First-principles data

In the lab, AlN (P63mc) shows a volume of 10.43 Å³/atom (diffraction). Calculations on zinc-blende AlN with r2SCAN+rVV10 yield a volume of 10.4 Å³/atom.